Computed values

When GeHfN8Si4 (space group Pm, monoclinic) (uniaxially strained by +2.25% along [010]) is calculated with HSE06@PBE, the computed Eg is 4.07 eV. Experimentally, HfO2 (phase not stated) at ambient pressure has a band gap of 5.5 eV. When c-hafnium dioxide (under 8 GPa) is calculated with GW (G0W0@PBE), the computed Eg is 5.37 eV. When RbMg2BO3F2 (space group R32) is calculated with mBJ, the computed Eg is 8.34 eV. When Ba2F12GePb (space group C2/m, monoclinic) is calculated with HSE06@PBE, the computed Eg is 5.66 eV. We ran LDA on LiZnSn2 (space group P-3m1) and found that its computed Eg is 0.00 eV. Measurements on unstrained PdSSe (alloy, Pbca) find a band gap of 0.65 eV. When PdSSe (space group Pca2_1, orthorhombic) (-0.75% (001) biaxial strain) is calculated with PBEsol, the computed Eg is 0.00 eV. When Al4N3P (space group P-6m2, hexagonal) is calculated with LDA (remark: doubtful: it relaxed to a cell whose proportions differ from the given one's by over 8%), the computed Eg is 0.98 eV. In the lab, NaF (Fm-3m) shows a band gap of 11.6 eV (NaCl structure). We ran HSE06@PBE on rock salt sodium fluoride and found that its computed Eg is 8.24 eV.